HfZr3Pd2 in P4mm by vdW-DF-cx -> E_f -0.51 eV/atom
CaSnSe2 in R-3m by PET-OMAD-S (machine-learned potential) -> lowest zone-center optical phonon frequency (negative if imaginary) 66.90 cm⁻¹
Hf2BSe in R3m by r2SCAN meta-GGA -> phonon contribution to the basal-plane electrical resistivity at room temperature 26.88 μΩ cm, e-ph resistivity at room temperature (I ∥ c) 105.4 μΩ cm, λ 0.411, electron mean free path λ (300 K) 4.962 nm
Sc2ZrGaC in P4/mmm by HSE06 hybrid DFT -> mean atomic volume 17.8 Å3/atom
scheelite-type HfSiO4 in I41/a, -1.2% biaxial strain in the (110) plane by GGA-PBEsol (remark: without LO-TO splitting) -> top zone-centre optical mode 899 cm⁻¹ [experiment: unstrained HfSiO4 (I41/amd): highest zone-centre phonon 1022 cm⁻¹ (powder, Raman spectroscopy)]
Ti4Ru3Cu in Pmmm by GGA-PBEsol -> N(E) within ~0.2 eV of EF 0.625 states/eV per atom, Hill shear modulus 74.11 GPa, E_VRH 198.7 GPa, Hill-averaged Poisson ratio 0.341, longitudinal wave speed cL in a polycrystal 6.105 km s⁻¹, shear sound speed (polycrystalline) 3.002 km s⁻¹
WSe2 in R3m, on the lattice of WS2 by B1WC -> computed smallest direct gap 2.346 eV [experiment: unstrained WSe2 (2H, P63/mmc): smallest direct gap 1.78 eV (single crystal, 117 K, A exciton series limit, n = 2 to 5, thickness above 200 nm, exciton absorption series)]
LiInSnTe3Se in P1 by rMS-RPBEl -> hole eff. mass (directional harmonic avg.) 0.348 m₀
Na2CaHfTe4 in P2/m, at 8 GPa by HSE06 hybrid DFT -> computed smallest direct gap 0.447 eV
Au4Si in I-42m, -1.5% uniaxial strain along [110] by r2SCAN meta-GGA -> average transverse strain 0.656 %
Ag2CdSiS2Se2 in Fmm2 by HSE06 hybrid DFT -> mean atomic volume 24.2 Å3/atom
MoNb2N3 in P63/mmc by HISS -> N(E) within ~0.4 eV of EF 0.293 states/eV per atom
V3Mo2Ru in P4/mmm by r2SCAN meta-GGA -> phonon contribution to the basal-plane electrical resistivity at room temperature 9.645 μΩ cm, e-ph resistivity at room temperature (I ∥ c) 13.45 μΩ cm, λ 0.430, electron mean free path λ (300 K) 8.817 nm
Hf2Ti2O in P4/mmm, -1% uniaxial strain along [110] by r2SCAN meta-GGA -> mean atomic volume 16.0 Å3/atom
BaPb2V6O18 in C2 by N12 -> hole eff. mass (directional harmonic avg.) 4.325 m₀
BaZrSi2O7 in C2 by r2SCAN meta-GGA -> E_f -3.27 eV/atom
PbZn3S4 in P-43m by AM05+U -> lowest zone-center optical phonon frequency (negative if imaginary) 57.54 cm⁻¹
LiSbS in P2_1/m by LDA (VWN) -> computed band gap Eg 0.00 eV
hcp Ni in P63/mmc by HSE06 hybrid DFT (remark: doubtful: the cell isn't fully relaxed) -> N(E) within ~0.2 eV of EF 0.394 states/eV per atom, spin polarization near the Fermi level -42.87 %, largest local magnetic moment (spin contribution) 0.907 μB [experiment: Ni (Fm-3m): ordered moment 0.6 μB (for Ni, reduced to saturation at 0 K)]
LuZn in Pm-3m, on the lattice of ScZn by GGA-PBEsol -> average nearest-neighbor distance 2.861 Å, average of the 8 shortest interatomic distances from the Lu site 2.861 Å
AuGaTe2 in I-42d by SOGGA11 -> mean atomic volume 31.5 Å3/atom
Sc4S in R-3m by HSE06 hybrid DFT -> N(E) within ~0.2 eV of EF 0.968 states/eV per atom, Hill shear modulus 22.20 GPa, E_VRH 59.88 GPa, c11 131.5 GPa, c12 39.95 GPa, c13 26.77 GPa
Ag5Cu4 in I4/mmm by MACE-MPA-0 (machine-learned potential) (remark: without LO-TO splitting) -> top zone-centre optical mode 166 cm⁻¹
B4AsP3 in Cm by GGA-PBEsol -> effective mass of electrons 0.34 m₀